{"formula": "trigonal HfWZrC3", "sg": "P-3m1", "case": "at 15 GPa", "xc": "GGA-PBE", "atomic volume [Å3/atom]": 11.4}
{"formula": "orthorhombic tridymite (silicon(IV) oxide)", "sg": "C2221", "xc": "non-SCC DFTB (tight binding)", "atomic volume [Å3/atom]": 13.9, "experimental value": "volume = 15.08 Å³/atom (diffraction)"}
{"formula": "ZrRuN2", "sg": "R-3m", "case": "at 10 GPa", "xc": "r²SCAN", "lattice parameter a [angstrom]": 3.280, "unit-cell parameter c [angstrom]": 13.28, "ρ [g/cc]": 8.871, "mean nearest-neighbour (NN) spacing [angstrom]": 2.176, "Ru-site bond length averaged over the 6 nearest neighbours [angstrom]": 2.157}
{"formula": "rhombohedral ordered MgTe0.25Se0.75", "sg": "R3m", "xc": "GGA-PBEsol", "theoretical smallest valence-to-conduction band gap at the same k-point [eV]": 1.468}
{"formula": "rhombohedral CrV3O6", "sg": "R3m", "case": "using the TiV3O6 cell parameters", "xc": "GGA-PBE", "remark": "doubtful", "mean nearest-neighbour (NN) spacing [angstrom]": 1.767, "Cr-site bond length averaged over the 3 nearest neighbours [angstrom]": 1.826}
{"formula": "monoclinic ordered Zr0.5Ti0.5O2", "sg": "P21/m", "case": "at 9 GPa", "xc": "GLLB-SC", "theoretical electronic band gap [eV]": 5.03, "experimental value": "Zr0.5Ti0.5O2 (alloy, Pbcn) at ambient pressure: band gap = 3.65 eV (diffuse reflectance at room temperature)"}
{"formula": "orthorhombic ordered In0.2Ga0.6Al0.2Sb", "sg": "Imm2", "case": "under biaxial strain of -1.2% in the (001) plane", "xc": "GGA-PBE", "atomic volume [Å3/atom]": 30.9}
{"formula": "cubic LiAg2Ge", "sg": "Fm-3m", "case": "using the LiAg2In cell parameters", "xc": "GGA-PBE", "wavenumber of the lowest-lying optical phonon at the Brillouin zone centre (negative if imaginary) [cm^-1]": 66.51}
{"formula": "trigonal ZrSiC2", "sg": "P3m1", "xc": "PET-MAD-S 1.6 (machine-learned potential)", "atomic volume [Å3/atom]": 13.4}
{"formula": "InAl2As3", "sg": "I-4m2", "xc": "DFT-LDA", "remark": "doubtful", "ε_s": 13.2}
{"formula": "In2PtBi2", "sg": "C2/c", "case": "+2.4% biaxial strain in the (001) plane", "xc": "PET-OMat-S (machine-learned potential)", "atomic volume [Å3/atom]": 27.2}
{"formula": "monoclinic ordered CsAg2Cl2I0.5Br0.5", "sg": "Pm", "case": "-1.6% uniaxial deformation along [001]", "xc": "PBE+D3(BJ)", "theoretical smallest valence-to-conduction band gap at the same k-point [eV]": 2.326}
{"formula": "wurtzite GaP", "sg": "P63mc", "xc": "HSE", "theoretical smallest valence-to-conduction band gap at the same k-point [eV]": 2.212, "experimental value": "GaP (P63mc): band gap = 2.19 eV (nanostructure, film, 10 K, photoluminescence excitation)"}
{"formula": "Sc2Ni2SnTe", "sg": "R3m", "case": "at 9 GPa", "xc": "GGA-PBEsol", "atomic volume [Å3/atom]": 17.2}
{"formula": "hexagonal TaMoS2Se2", "sg": "P-6m2", "xc": "rev-vdW-DF2", "density of states within about 0.2 eV of the Fermi energy [states/eV per atom]": 0.495}
{"formula": "cubic ordered Al0.75In0.25P", "sg": "P-43m", "case": "+1% uniaxial deformation along [001]", "xc": "PBE+D3(BJ)", "wavenumber of the lowest-lying optical phonon at the Brillouin zone centre (negative if imaginary) [cm^-1]": 90.31}
{"formula": "Hf2TiO6", "sg": "P-3m1", "xc": "r²SCAN", "atomic volume [Å3/atom]": 10.3}
{"formula": "orthorhombic Bi2TiScO6", "sg": "Amm2", "case": "using the Bi2TiAlO6 cell parameters", "xc": "GGA-PBEsol", "density of states within about 0.2 eV of the Fermi energy [states/eV per atom]": 0.297}
{"formula": "ZrSnS4", "case": "ultrathin sheet", "xc": "GGA-PBEsol", "lattice parameter a [angstrom]": 3.630, "b-axis lattice constant [angstrom]": 6.377, "mean nearest-neighbour (NN) spacing [angstrom]": 2.547, "thickness d from the bottommost to the topmost atom [angstrom]": 2.931, "shortest Zr nearest-neighbour distance [angstrom]": 2.545, "distance from Zr to its farthest first-shell neighbor [angstrom]": 2.607}
{"formula": "CsMnI3", "sg": "P63/mmc", "case": "+3.6% shear strain between [1-100] and [0001]", "xc": "GGA-PBEsol", "net magnetic moment μ [μ_B/atom]": 0.00}
{"formula": "cubic SbNa3", "sg": "Fm-3m", "xc": "PBE+D3(BJ)", "theoretical smallest valence-to-conduction band gap at the same k-point [eV]": 0.624, "experimental value": "SbNa3 (hexagonal, Na3As type, P63/mmc): band gap = 1.1 eV (n-type)"}
{"formula": "cubic nickel sulphide (NiS)", "sg": "F-43m", "xc": "GGA-PBE", "ρ [g/cc]": 4.688, "mean nearest-neighbour (NN) spacing [angstrom]": 2.186, "lattice parameter a [angstrom]": 5.047, "Ni-site bond length averaged over the 4 nearest neighbours [angstrom]": 2.186, "experimental value": "NiS (phase not stated): density = 5.5 g/cm³ (298 K, hexagonal)"}
{"formula": "B2 osmium monosilicide", "case": "+3% [110]/[001] shear strain", "xc": "optB88-vdW", "strain energy per atom [meV/atom]": 2.934, "stress in shear [GPa]": 2.497}
{"formula": "hexagonal PbHgS2", "sg": "P-6m2", "xc": "DFT-LDA", "remark": "doubtful: it includes the strain energy of another functional's geometry", "ΔE_f [eV/atom]": -0.17}